lanthanum indate (space group No. 194)
functional: r²SCAN+D3(BJ)
calculated smallest valence-to-conduction band gap at the same k-point: 2.994 eV

HgCd4SeTe4 (space group R3m)
functional: hybrid DFT (HSE06)
calculated smallest valence-to-conduction band gap at the same k-point: 0.774 eV

BeMg3TeS3 (space group R3m)
functional: DFT (PBEsol)
calculated smallest valence-to-conduction band gap at the same k-point: 1.826 eV

ordered ZnGa1.5Al0.5O4 (space group No. 166), +3% biaxial strain parallel to (0001), zero out-of-plane strain
functional: DD-RSH-CAM
calculated smallest valence-to-conduction band gap at the same k-point: 5.848 eV

GaAl3N4 (space group P-4m2), -3.6% biaxial strain in the (001) plane, other dimensions held
functional: hybrid DFT (HSE06)
calculated smallest valence-to-conduction band gap at the same k-point: 4.745 eV
measured: Al0.75Ga0.25N (alloy, wurtzite, P63mc): band gap = 5.25 eV (film, 300 K, deep-UV photoluminescence)

Cu2ZnGeS2Se2 (space group No. 42), fixed Cu2ZnSiS2Se2 cell
functional: DFT (LDA)
calculated smallest valence-to-conduction band gap at the same k-point: 0.185 eV
measured: Cu2ZnGeS2Se2 (alloy, I-4): band gap = 1.69 eV (film, external quantum efficiency edge)

Ba2InO3F (space group P4/nmm), -1% biaxial strain in the (001) plane
functional: DD-PBE0
calculated smallest valence-to-conduction band gap at the same k-point: 5.541 eV

ordered In0.5Al0.5N (space group No. 160)
functional: RS-DDH
calculated smallest valence-to-conduction band gap at the same k-point: 1.840 eV
measured: In0.5Al0.5N (alloy, wurtzite, P63mc): optical gap = 2.56 eV (film, sputtered on sapphire, degenerate n-type 10^20-10^21 cm-3, Burstein-Moss shifted)